Al4TeSe2S (space group P31m) / PBE+D3(BJ) / hole conductivity effective mass (directional harmonic mean): 0.432 m_e / energy relative to the ordered P3m1 structure: -26.14 meV/atom
TaWS2Se2 (space group P3m1), -4.5% biaxial strain in the (0001) plane, other dimensions held / PBE+D3(BJ) / average nearest-neighbor distance ⟨d_NN⟩: 2.451 Å / shortest S nearest-neighbour distance: 2.394 Å / d_max from S to its first coordination shell: 2.422 Å
InAl2Sb3 (space group Imm2) / GGA-PBE / ΔE_f: -0.15 eV atom⁻¹
AuCu (space group Amm2) / LDA / cell volume per atom: 14.7 Å³/atom [lab value: AuCu (P4/mmm): volume 14.39 Å³/atom (diffraction)]
CdCu4S5 (space group R3m) / GGA-PBEsol / DOS within ~0.2 eV of E_F: 0.715 states/eV per atom
zirconium diselenide (space group P2_1/c) / GFN1-xTB (tight binding) / computed E_g^dir: 0.580 eV [lab value: ZrSe2 (P-3m1): smallest direct gap 1.61 eV]
titanium orthosilicate (space group P2) / rigid-ion Morse (force field) / incompressibility: 18 GPa
Sr2MgOsO6 (space group Fm-3m) / MACE-MPA-0 (machine-learned potential) (remark: without LO-TO splitting) / maximum zone-center phonon frequency (no LO-TO splitting): 774 cm^-1
TaSi4C3Ge2 (space group P3m1) / GFN1-xTB (tight binding) / DOS within ~0.2 eV of E_F: 0.413 states/eV per atom
Cu2Sb2Se5, sheet / LDA / computed band-gap energy: 0.00 eV
β-NiGa, -3% biaxial strain in the (110) plane / LDA / DOS within ~0.2 eV of E_F: 0.394 states/eV per atom / average electron speed at the Fermi level: 7.653 10⁵ m/s / energy relative to the unstrained structure: 22.84 meV/atom / mean in-plane stress σ_∥ (positive = tensile): -11.24 GPa
Sr2MnO3 (space group C2/c) / PBE+U / lattice parameter a: 5.765 Å / cell length b: 11.18 Å / unit cell dimension c: 12.09 Å / β (conventional cell): 94.10 °
SnSb2O6 (space group R3), +1.5% uniaxial strain along [11-20] / MACE-MPA-0+D3(BJ) (machine-learned potential) / cell volume per atom: 15.0 Å³/atom
Sc2Y2AlN5 (space group R3m), at 10 GPa / GGA-PBEsol / lattice parameter a: 3.181 Å / unit cell dimension c: 38.70 Å / theoretical density: 5.358 g/cm3 / average nearest-neighbor distance ⟨d_NN⟩: 2.217 Å / shortest Sc nearest-neighbour distance: 2.217 Å / d_max from Sc to its first coordination shell: 2.232 Å
TaP (space group P-6m2) / MS2 / computed band-gap energy: 0.00 eV [lab value: TaP (I41md): band gap 0 eV (metallic, no gap)]
LaLuAl2O6 (space group Pmma), -2.4% biaxial strain in the (010) plane / SevenNet-0 (machine-learned potential) / cell volume per atom: 10.3 Å³/atom
Fe3AlH (space group Pm-3m) / LDA / DOS within ~0.2 eV of E_F: 1.058 states/eV per atom / spin polarization P close to the Fermi level: -45.23 % / largest on-site spin moment: 1.849 Bohr magnetons
strontium nitride chloride (space group R-3m) / GGA-PBE / lowest zone-center optical phonon frequency (negative if imaginary): 102.3 cm^-1
K2MgGeO4 (space group F-43m) / GGA-PBE / theoretical density: 2.651 g/cm3 / average nearest-neighbor distance ⟨d_NN⟩: 2.207 Å / lattice parameter a: 8.430 Å / average nearest-neighbor distance at the 4-coordinate Ge site: 1.753 Å
Ga3AlAs4 (space group P3m1) / LDA (remark: without LO-TO splitting) / maximum zone-center phonon frequency (no LO-TO splitting): 373 cm^-1
Cd2Mg2S3Te (space group P3m1) / GGA-PBEsol / ΔE_f: -0.91 eV atom⁻¹
face-centered cubic molybdenum / TPSS (remark: doubtful: the cell is unstable against strain in DFT) / elastic tensor component C11: 120.7 GPa / elastic tensor component C12: 318.9 GPa / elastic tensor component C44: -2.77 GPa
purple plague (Al2Au) / PET-OMat-S (machine-learned potential) (remark: without LO-TO splitting) / maximum zone-center phonon frequency (no LO-TO splitting): 231 cm^-1
Sb2TiAlO6 (space group Pmm2), at 7.5 GPa / r²SCAN / DOS within ~0.2 eV of E_F: 0.152 states/eV per atom / spin polarization P close to the Fermi level: 58.16 % / largest on-site spin moment: 0.570 Bohr magnetons
MgZn2O3 (space group P3m1), on the lattice of CdZn2O3 / GGA-PBEsol / hole conductivity effective mass (directional harmonic mean): 0.709 m_e / isotropic shear modulus μ (Hill approximation): 48.09 GPa / VRH Young's modulus: 121.3 GPa / elastic tensor component C11: 157.8 GPa / elastic tensor component C12: 60.32 GPa
Sn2PbSi5 (space group Cmm2), on the lattice of Sn2GeSi5 / r²SCAN / average nearest-neighbor distance ⟨d_NN⟩: 2.423 Å / average nearest-neighbor distance at the 4-coordinate Pb site: 2.633 Å
NaCoP2O7 (space group C2) / PBE+U / cell volume per atom: 11.2 Å³/atom
InAl3O6 (space group R-3) / GGA-PBEsol / theoretical density: 5.065 g/cm3 / average nearest-neighbor distance ⟨d_NN⟩: 1.900 Å / lattice parameter a: 4.963 Å / unit cell dimension c: 26.91 Å / average nearest-neighbor distance at the 6-coordinate Al site: 1.948 Å
tungsten diselenide, ultrathin sheet / GGA-PBE / ionization energy: 5.10 eV
HCrO2 (space group I4/m) / PBE+U (remark: doubtful: it includes the strain energy of another functional's geometry) / energy relative to the Cmcm phase: 88.69 meV/atom
YSi (space group Pm-3m) / r²SCAN (remark: doubtful: it includes the strain energy of another functional's geometry) / ΔE_f: -0.43 eV atom⁻¹ [lab value: YSi (Cmcm): formation enthalpy -135 kJ/mol (298 K)]
sulfur (space group P3_221) / r²SCAN (remark: doubtful: it relaxed to a cell whose proportions differ from the given one's by over 8%) / computed band-gap energy: 2.48 eV [lab value: S (Fddd): band gap 2.65 eV (298 K)]